Calculated properties

formula; symmetry; functional; remark; result; experimental value
tellurium-I; -; PBE; -; mean atomic volume 35 Å3/atom; volume = 34.00 Å³/atom (diffraction)
CsCdAuS2; Cmme; PBE0; -; mean atomic volume 30 Å3/atom; volume = 27.93 Å³/atom (diffraction)
BaHo2CuO5; Pnma; r²SCANh; 4f levels left out; calculated band gap 3.0 eV; -
hexagonal Laves phase HfAl2; -; PET-MAD (a learned potential that was trained on r²SCAN), at its own relaxed structure and not DFT's; -; mean atomic volume 17 Å3/atom; -
KB3O5 (potassium triborate); P21/c; SCAN; -; calculated direct gap Eg^dir 5.86 eV; -
chalcopyrite zinc silicon arsenide; -; r²SCANh; -; εs 12; -
olivine magnesium orthosilicate; -; vdW-DF2; -; "G_iso 72.8 GPa; aggregate Young's modulus 181 GPa; isotropic Poisson ratio ν 0.240; second-order elastic constant C11 183 GPa; second-order elastic constant C12 64.0 GPa; second-order elastic constant C13 55.7 GPa"; shear modulus = 81 GPa (α (olivine), 300 K), Young's modulus = 198 GPa (296 K, from the bulk modulus and Poisson's ratio measured by Chung), Poisson's ratio = 0.238 (300 K, isotropic average from elastic moduli)
CaZn2P2; P-3m1; BLYP; -; formation energy per atom -0.8 eV/atom; -
tetragonal thallium monoselenide; I4/mcm; RPBE; -; "unit-cell edge length a 8.553 Å; c-axis lattice parameter 7.304 Å"; a = 8.02, c = 6.971 Å (diffraction)
Magnéli phase V5O9; -; LDA; -; formation energy per atom -2.7 eV/atom; formation enthalpy = -3380.4 kJ/mol (298 K)
α-gallium telluride; -; r2SCAN; -; "unit-cell edge length a 18.227 Å; length of lattice vector b 4.102 Å; c-axis lattice parameter 10.822 Å; interaxial angle β 107.51 °"; a = 17.404, b = 4.077, c = 10.456 Å (on the paper's own axes)
Heusler-type trimanganese silicide; -; revTPSS; -; net magnetization 0.3 μ_B/atom; -